Computed values

Task: estimate the PBE result for α-MoSi$_{2}$.
Answer: ΔH$_{f}$ -0.49 eV/atom
In the lab, MoSi2 (I4/mmm) shows a formation enthalpy of -132 kJ/mol (298 K, Knudsen effusion).

Task: estimate the PBE result for Li$_{2}$Y$_{2}$Ag (#129).
Answer: ΔH$_{f}$ -0.11 eV/atom

Q: What does r²SCAN+rVV10 give for CsThBrCl4 (P21/c)?
A: The ΔH$_{f}$ is -2.45 eV/atom.

Q: What does rev-vdW-DF2 give for Ag$_{2}$PdBr$_{6}$ (#148)?
A: The ΔH$_{f}$ is -0.29 eV/atom.